First-principles data

formula  symmetry  case  theory  remark  result  observed
cubic SrNaAs  F-43m  -  r²SCAN  doubtful  hole effective mass m_h* harmonically averaged over directions 1.267 m_e  -
tetragonal Ni6PdPt  P4/mmm  In-for-Pd substitution, 1 in 4  optPBE-vdW  -  electronic density of states near the Fermi level (within about 0.4 eV) 1.507 states/eV per atom; spin polarization P close to the Fermi level -51.05 %; total spin magnetic moment of the cell 16.13 Bohr magnetons; maximum local spin moment 0.661 Bohr magnetons  -
monoclinic AuCsTe2Se  C2/c  Hg-for-Au substitution, 1 in 6  HSE  -  computed maximum bandgap in the neighbourhood of the Fermi energy 1.043 eV; computed gap between the highest occupied and lowest unoccupied levels 0.000 eV  -
TaCo2B4  Immm  neutral Co-on-Ta antisite, 35-atom cell  GGA-PBEsol  -  average outward breathing displacement of the defect's nearest neighbours -0.030 Å; maximum host-atom displacement Δr_max 0.037 Å  -
tetragonal PdVNb6  I4/mmm  (100) face, 11.4 Å film  r²SCAN  -  surface energy σ 2.25 J m-2  -
ZrW6B7  P-1  close pair  BEEF-vdW  -  electronic density of states near the Fermi level (within about 0.4 eV) 0.367 states/eV per atom  -
Ni2SeS3  -  neutral Se vacancy in a sheet, 36-atom cell, from the pure elements  DFT-LDA  doubtful: it includes the strain energy of another functional's geometry  formation enthalpy 0.81 eV  -
MgZn4O5  Immm  (010) surface, 4.3 Å film  HSE  -  electron affinity (EA) 3.12 eV  Zn0.8Mg0.2O (P63mc): electron affinity 3.7 eV (film, UPS and UV-vis Tauc gap)
rhombohedral Al2Fe5  R-3m  (10-11) face, 10.2 Å film  PET-OMat-S (machine-learned potential)  -  surface energy σ 2.54 J m-2  -
Hf3Ta2NbN6  P3m1  O substituting for N (site 4 of 6), 1 in 24  r²SCAN  -  electronic density of states near the Fermi level (within about 0.4 eV) 0.281 states/eV per atom  -
Hf2NbSnS8  P2/m  N substituting for S (next to 1 Hf and 2 Sn), 1 in 16  HISS  -  electronic density of states near the Fermi level (within about 0.4 eV) 0.102 states/eV per atom  -
Pb5SnS6  C2/m  (010) surface, 6.2 Å film  vdW-DF3-opt1  doubtful: it includes the strain energy of another functional's geometry  surface energy σ 0.72 J m-2  -
Y2Cu3Zn4Al  P-4m2  neutral Al-on-Y antisite, 40-atom cell  r²SCAN  -  electronic density of states near the Fermi level (within about 0.4 eV) 0.469 states/eV per atom  -
cubic AlPtFeHf  F-43m  (110) face, 8.7 Å film  HSE  -  electronic density of states near the Fermi level (within about 0.2 eV) 0.233 states/eV per atom; spin polarization P close to the Fermi level 40.30 %; maximum local spin moment 2.782 Bohr magnetons  -
CsCl-type RuV  -  Cu-for-vanadium substitution, 25% Cu  WC  -  electronic density of states near the Fermi level (within about 0.4 eV) 0.988 states/eV per atom  -
tetragonal Zn4Cu3PdLa2  P-4m2  Co-for-Cu substitution (5-fold site), 1 in 12  r²SCAN  -  energy of substitution 0.61 eV  -
orthorhombic AlZnTi3  Cmcm  (010) face, 10.3 Å film  vdW-DF-cx  -  workfunction 4.47 eV  -
rhombohedral Pb2TlLiO6  R3  Sc-for-Pb substitution (site 2 of 2), 1 in 8  r²SCAN  -  a 5.566 Å; length of lattice vector c 14.61 Å; average distance from the dopant site to its 6 nearest neighbors 2.138 Å; relative change in volume per atom -1.001 %  -
triclinic AlGa2PSb2  P1  As-for-Sb substitution (site 4 of 4), 1 in 12  GGA-PBEsol  -  a 4.153 Å; lattice constant b 8.304 Å; length of lattice vector c 9.279 Å; average distance from the dopant site to its 4 nearest neighbors 2.468 Å; relative change in volume per atom -1.287 %  -
tetragonal W3Ta5  P4/mmm  (110) face, 11.4 Å film  optB88-vdW  -  workfunction 4.43 eV  -
trigonal HgCdRbCsSb2  P3m1  In-for-Hg substitution, 1 in 4  SCAN+rVV10  doubtful: the moment doesn't fit the electron count, so bands are partly filled on this k-mesh  total spin magnetic moment of the cell 0.556 Bohr magnetons; maximum local spin moment 0.080 Bohr magnetons  -
tetragonal SnBe2GeP4  I-4  (100) face, 13.2 Å film  r²SCAN  doubtful: the cells may differ in a second way, such as a distortion that only some of them made, so their differences needn't come from the stated change  electron affinity (EA) 5.01 eV  -
cubic AlCoMn2  F-43m  Hg-for-Al substitution, 1 in 8  MACE-MPA-0+D3(BJ) (machine-learned potential)  -  energy of substitution 3.02 eV  -
AuMg2Ba  -  (001)-oriented film, about 13 Å thick (on the ordered crystal's own axes), with Cd for the outermost Mg  HSEsol  -  electronic density of states near the Fermi level (within about 0.2 eV) 0.508 states/eV per atom  -